Computed values

| compound | space group | system | method | result | expt. |
|---|---|---|---|---|---|
| AgAsO2 | C2 | - | DFT (PBEsol) | a 9.254 Å; b 4.456 Å; cell parameter along the c axis 6.696 Å; crystal density 5.501 g/cm^3; average nearest-neighbor distance 1.896 Å; β (conventional cell) 110.1 degrees | - |
| SrCo2As2 | I4/mmm | Cu substituting for Co, 1 in 10 | DFT (PBE) | a 4.006 Å; cell parameter along the c axis 11.56 Å; avg. dopant–NN distance (4 neighbors) 2.416 Å; change in cell volume per atom 0.758 % | - |
| Ge<sub>2</sub>Si<sub>4</sub>C | Cm, no. 8 | cobalt dopant on a silicon site (site 1 of 8), 1/16 substitution | DFT-LDA | a 12.14 Å; b 3.532 Å; cell parameter along the c axis 10.90 Å; mean nearest-neighbor distance d<sub>NN</sub> of the dopant site 1.845 Å; change in cell volume per atom -2.645 % | - |
| HgCaGeSb<sub>2</sub> | P-6m2, no. 187 | scandium dopant on a calcium site, dopant: Sc, 25% | r2SCAN meta-GGA | a 4.327 Å; cell parameter along the c axis 18.81 Å; avg. dopant–NN distance (12 neighbors) 3.536 Å; change in cell volume per atom -0.811 % | - |
| Si3C2Ge | Imm2 | B substituting for C, 25% B | DFT (PBEsol) | a 3.197 Å; b 10.22 Å; cell parameter along the c axis 4.961 Å; avg. dopant–NN distance (4 neighbors) 1.975 Å; change in cell volume per atom 3.813 % | - |
| LiKSe | P4/nmm, no. 129 | silver dopant on a lithium site, 1/16 substitution | DFT (PBEsol) | a 4.452 Å; cell parameter along the c axis 7.223 Å; avg. dopant–NN distance (4 neighbors) 2.706 Å; change in cell volume per atom 0.455 % | - |
| SnSiGe<sub>2</sub> | Cm, no. 8 | - | DFT (PBE) | a 13.79 Å; b 4.161 Å; cell parameter along the c axis 7.248 Å; crystal density 4.733 g/cm^3; average nearest-neighbor distance 2.489 Å; β (conventional cell) 99.80 degrees | - |
| molybdenite (MoS<sub>2</sub>) | P6<sub>3</sub>/mmc, no. 194 | - | rev-vdW-DF2 | a 3.167 Å; cell parameter along the c axis 12.32 Å | a = 3.16, c = 12.295 Å (hexagonal MoS2 type) |
| Mg<sub>4</sub>STe<sub>3</sub> | P3m1, no. 156 | - | DFT (PBE) | a 4.469 Å; cell parameter along the c axis 14.51 Å | - |
| MoW<sub>3</sub>GeSi<sub>7</sub> | Amm2, no. 38 | titanium dopant on a tungsten site (next to 10 Si), 1/6 substitution | DFT (PBE) | a 3.239 Å; b 6.486 Å; cell parameter along the c axis 15.90 Å; avg. dopant–NN distance (10 neighbors) 2.628 Å; change in cell volume per atom 0.358 % | - |
| GaIn<sub>2</sub>P<sub>2</sub>Sb | P3m1, no. 156 | - | DFT (PBEsol) | a 4.196 Å; cell parameter along the c axis 10.40 Å | - |
| AuAg<sub>3</sub>Mg<sub>4</sub> | Im-3m, no. 229 | cadmium dopant on a magnesium site, 1/16 substitution | r2SCAN meta-GGA | a 6.589 Å; avg. dopant–NN distance (8 neighbors) 2.888 Å; change in cell volume per atom 0.323 % | - |
| L10 NiFe | P4/mmm | Cu substituting for Ni, 12.5% Cu | DFT (PBEsol) | a 2.467 Å; cell parameter along the c axis 3.559 Å; avg. dopant–NN distance (12 neighbors) 2.494 Å; change in cell volume per atom 0.683 % | - |
| 2-MnP4 | P-1 | - | DFT (PBE) | a 5.121 Å; b 5.847 Å; cell parameter along the c axis 5.877 Å | a = 5.861, b = 5.104, c = 5.836 Å (diffraction, on the paper's own axes) |
| K3NaS2O8 | P-3m1 | - | DFT (PBEsol) | a 5.668 Å; cell parameter along the c axis 7.293 Å | a = 5.68, c = 7.33 Å (aphthitalite) |
| PtPd<sub>5</sub>Ge<sub>3</sub> | Amm2, no. 38 | - | DFT (PBEsol) | a 3.487 Å; b 11.51 Å; cell parameter along the c axis 6.662 Å; crystal density 11.74 g/cm^3; average nearest-neighbor distance 2.516 Å; shortest interatomic contact 2.462 Å | - |